r²SCAN predicts that a W-on-Ta substitution (W_Ta) in Bi3TaO7 [C2221, No. 20] (1 in 4) has a lattice parameter along the a axis of 7.872 Å, a b lattice parameter of 10.95 Å, a c of 7.629 Å, a mean distance between the dopant and its 6 nearest neighbours of 1.977 Å and a change in average atomic volume of 0.421 %.
r²SCAN gives an Ag-on-Au substitution (Ag_Au) (site 2 of 2) in Au3O4 [P21/c, No. 14] (1 in 12) a lattice parameter along the a axis of 3.940 Å, a b lattice parameter of 9.059 Å, a c of 5.708 Å, a mean distance between the dopant and its 4 nearest neighbours of 2.227 Å and a change in average atomic volume of -0.613 %.
r2SCAN+D3(BJ) gives a S-on-Se substitution (S_Se) (site 2 of 4) in ordered In0.875Ga0.125Te0.5Se0.5 [Pm, No. 6] (25% S) a lattice parameter along the a axis of 7.141 Å, a b lattice parameter of 4.121 Å, a c of 17.26 Å, a mean distance between the dopant and its 3 nearest neighbours of 2.524 Å and a change in average atomic volume of -1.244 %.
r²SCAN predicts that a S-on-O substitution (S_O) in Sr2OBr2 [Ibam, No. 72] (1 in 6) has a lattice parameter along the a axis of 7.278 Å, a b lattice parameter of 11.98 Å, a c of 6.630 Å, a mean distance between the dopant and its 4 nearest neighbours of 2.797 Å and a change in average atomic volume of 5.027 %.
r²SCAN predicts that Nb2MnPd [P4/mmm, No. 123] has a lattice parameter along the a axis of 2.908 Å and a c of 7.250 Å.
r²SCAN predicts that CrB-type manganese monoboride has a lattice parameter along the a axis of 2.973 Å, a b lattice parameter of 7.623 Å, a c of 2.944 Å, a ρ_calc of 6.545 g/cm³, an avg. NN distance rNN of 1.987 Å and a min. internuclear distance of 1.804 Å. Experiment gives MnB (Cmcm) a = 3.01, b = 7.639, c = 2.942 Å (single crystal, single-crystal X-ray diffraction, on the paper's own axes). Experiment gives MnB (FeB type, Pnma) a density of 6.45 g/cm³ (directly measured, not X-ray, direct density measurement).
PBEsol gives MnFe3Co2 [Cmmm, No. 65] a lattice parameter along the a axis of 3.972 Å, a b lattice parameter of 11.92 Å, a c of 2.785 Å, a ρ_calc of 8.574 g/cm³, an avg. NN distance rNN of 2.419 Å and a min. internuclear distance of 2.418 Å.
PBEsol gives BaRhPdBi2 [P21/m] a lattice parameter along the a axis of 4.888 Å, a b lattice parameter of 4.832 Å, a c of 10.56 Å, a ρ_calc of 10.19 g/cm³, an avg. NN distance rNN of 2.828 Å and an interaxial angle β in the conventional cell of 91.74 degrees.
r2SCAN+rVV10 predicts that Bi substituting for S (next to 3 Mo) in WMoS2Te2 [R3m] (1 in 8) has a lattice parameter along the a axis of 3.377 Å, a c of 40.82 Å, a mean distance between the dopant and its 3 nearest neighbours of 2.838 Å and a change in average atomic volume of 3.027 %.
r²SCAN gives GaAl2Sb3 [Cc, No. 9] a lattice parameter along the a axis of 7.548 Å, a b lattice parameter of 13.07 Å, a c of 7.548 Å and an interaxial angle β in the conventional cell of 109.5 degrees.
r²SCAN gives LaAg2Zn [R-3m, No. 166] a lattice parameter along the a axis of 4.620 Å, a c of 14.69 Å, a ρ_calc of 7.707 g/cm³, an avg. NN distance rNN of 2.833 Å and a min. internuclear distance of 2.745 Å.
r²SCAN gives V substituting for S in RbTlS2O8 [R32] (1 in 8) a lattice parameter along the a axis of 4.968 Å, a c of 25.55 Å, a mean distance between the dopant and its 4 nearest neighbours of 1.706 Å and a change in average atomic volume of 1.190 %.